LDA predicts that LaScNi2Al2 (space group #164) has a cell volume per atom of 18 Å^3/atom.
HSE03 gives In4AlSb5 (space group #44) a directional harmonic mean hole mass ⟨1/m_h*⟩⁻¹ of 0.075 m0.
r2SCAN predicts that YZrCu2In2 (space group #187) (remark: without LO-TO splitting) has a maximum zone-center phonon frequency (no LO-TO splitting) of 201 cm^-1.
Measurements on MgSiO3 (R-3) find a C44 of 106 GPa (ilmenite, single crystal), a Poisson's ratio of 0.24 (akimotoite), a longitudinal speed of sound of 10.1 km/s (ilmenite, 298 K, isotropic average from elastic moduli), a transverse speed of sound of 5.89 km/s (ilmenite, 298 K, isotropic average from elastic moduli) and a Debye temperature of 943 K (from elastic constants, from the density and sound velocities measured by Weidner and Ito). PBEsol gives magnesium metasilicate ilmenite an elastic modulus C44 of 102.8 GPa, a VRH Poisson's ratio of 0.242, a longitudinal sound velocity v_l (polycrystalline) of 9.901 km s⁻¹, a polycrystalline shear wave velocity of 5.773 km s⁻¹ and a Θ_D (elastic) of 922.2 K.
N12 predicts that Ir2In2B (space group #12) has a DOS within ~0.4 eV of E_F of 0.334 states/eV per atom.
rVV10 predicts that 1T-SiTe2 (space group P-3m1) (-2% uniaxial strain along [11-20]) has a calculated bandgap of 0.0 eV.
r2SCAN predicts that PbMg3SSe3 (space group #25) has a formation energy from the elements of -1.2 eV/atom.
PBEsol+SOC predicts that La2CrNiO6 (space group R-3) has a DOS within ~0.2 eV of E_F of 0.594 states/eV per atom, a highest spin moment of any atom of 2.071 Bohr magnetons and a highest atom-resolved orbital moment m_L in absolute value of 0.118 Bohr magnetons.
rVV10 gives H3SBr (space group #160) (remark: without LO-TO splitting) a maximum zone-center phonon frequency (no LO-TO splitting) of 2123 cm^-1.
r2SCAN predicts that Rb2RuClBr5 (space group #107) has a lowest ω_opt(Γ) (< 0 if imaginary) of -41.29 cm^-1.
r2SCAN+rVV10 predicts that NbRhCo2Ni2 (space group #44) has a net magnetization of 0.7 μB/atom.
TASK predicts that Cs2SnS2O8 (space group #166) has an electron effective mass of 1.34 m0.
r2SCAN gives Li2NaInCl6 (space group R3) (on the lattice of Li2AgInCl6) a calculated min. direct gap of 4.386 eV.
r2SCAN predicts that Tl2CdZnF6 (space group #123) (under 8 GPa) has a cell volume per atom of 14 Å^3/atom.
SCAN gives Y4MoAl3 (space group #139) (remark: doubtful: it includes the strain energy of another functional's geometry) a formation energy from the elements of -0.3 eV/atom.
PBEsol predicts that ZrAuCd2 (space group P4/mmm) (remark: without LO-TO splitting) has a maximum zone-center phonon frequency (no LO-TO splitting) of 192 cm^-1.
r2SCAN predicts that Ru2CuAl3 (space group #123) has a cell volume per atom of 13 Å^3/atom.
SevenNet-l3i5 (machine-learned potential) gives CaPbF6 (space group Fm-3m) a cell volume per atom of 21 Å^3/atom.
HSE06+D3(BJ) gives BiSbSeTe2 (space group #10) (+1.5% strain applied along the [010] axis) a cell volume per atom of 30 Å^3/atom.
HSE06 gives Ag6Au2TeSe3 (space group #146) a cell volume per atom of 23 Å^3/atom.
In experiments on unstrained Cu2HgGeS4 (high-temperature orthorhombic, Pmn21), the band gap is 1.6 eV. HSE06 gives stannite Cu2HgGeS4 (space group I-42m) (-2.25% uniaxial strain along [110]) a calculated bandgap of 1.2 eV.
r2SCAN predicts that Sc2GeTe (space group #160) has a resistivity–mean free path product in the basal plane of 81.97 10⁻¹⁶ Ω m² and a ρ × λ parallel to the c axis of 53.21 10⁻¹⁶ Ω m².
r2SCAN predicts that Cu6TeSe6 (space group #166) (remark: without LO-TO splitting) has a maximum zone-center phonon frequency (no LO-TO splitting) of 203 cm^-1.
r2SCAN predicts that Sc6Co2Ni3Pt (space group #107) (remark: doubtful) has a compression modulus of 116 GPa.
r2SCAN+D3(BJ) gives GeBiTe3 (space group #148) (+4.5% strain applied along the [1-100] axis) a lowest ω_opt(Γ) (< 0 if imaginary) of 30.92 cm^-1.
HSE12s gives Mg2BeHgZn2Te6 (space group C2) an electron effective mass of 0.17 m0.
PBEsol predicts that In3As2N (space group #36) has a highest zone-center phonon frequency of the computed cell of 491.7 cm^-1 and an InN–InAs mixing energy (P63mc endmembers as reference) of 56.20 meV atom⁻¹.
r2SCAN+D3(BJ) predicts that Hf4C2AsTe (space group P-6m2) has a DOS within ~0.2 eV of E_F of 0.276 states/eV per atom.
SevenNet-0 (machine-learned potential) predicts that In6P4SbAs (space group #8) ((010) biaxial strain, ε = +3%) has a lowest ω_opt(Γ) (< 0 if imaginary) of 41.04 cm^-1.
PBEsol predicts that K2CdSiO4 (space group #82) has a calculated bandgap of 2.8 eV.
r2SCAN predicts that CaMg2Se2S (space group #44) has a cell volume per atom of 21 Å^3/atom.
r2SCAN gives CoSnSi (space group F-43m) (remark: doubtful: two programs disagree under PBEsol) an electron-phonon mass enhancement parameter λ of 0.440.